cubic CeO2
functional: vdW-DF3-opt2
formation energy: -3.6 eV atom⁻¹
experiment: formation enthalpy -1083 kJ/mol (298.15 K)

rock-salt LaS
functional: PBEsol, Reuss's bound at 300 K, on the crystal relaxed again in that
compression modulus: 86 GPa
experiment: bulk modulus 83 GPa (fcc)

beta-brass (CuZn) (Pm-3m)
functional: r²SCAN
isotropic modulus of rigidity: 40.1 GPa
orientation-averaged Young's modulus: 110 GPa
isotropic transverse contraction ratio: 0.366
elastic tensor component C11: 147 GPa
elastic tensor component C12: 130 GPa
elastic tensor component C13: 130 GPa
experiment: shear modulus 36.9 GPa (298 K, Hill average of single-crystal elastic constants, ultrasonic), Poisson's ratio 0.356 (298 K, adiabatic, Hill average of single-crystal elastic constants, ultrasonic), C11 129.1 GPa (experiment), C12 109.7 GPa (298 K, adiabatic); CuZn (bcc): Young's modulus 98.067 GPa (polycrystal)

YAG (Y3Al5O12)
functional: HSE06
formation energy: -3.4 eV atom⁻¹
experiment: formation enthalpy -3.719 eV/atom (298 K, calorimetry)

huntite-type GdFe3(BO3)4
functional: r²SCAN
elastic tensor component C33: 214 GPa
elastic tensor component C44: 48.7 GPa
elastic tensor component C66: 72.6 GPa

tephroite (Mn2SiO4)
functional: HSE06
unit-cell edge length a: 10.609 Å
b-axis lattice constant: 6.261 Å
lattice parameter c: 4.893 Å
experiment: a = 10.6, b = 6.258, c = 4.903 Å (diffraction, on the paper's own axes)

fluorapatite (Ca5(PO4)3F)
functional: PET-OMAD, Reuss's bound at 300 K, on a structure that the potential relaxed and DFT didn't
compression modulus: 83 GPa
experiment: bulk modulus 94 GPa (fluorapatite, mineral, ultrasonic)

TaNi3 (P2_1/m)
functional: BEEF-vdW, with its ensemble's spread
formation energy: -0.3 eV atom⁻¹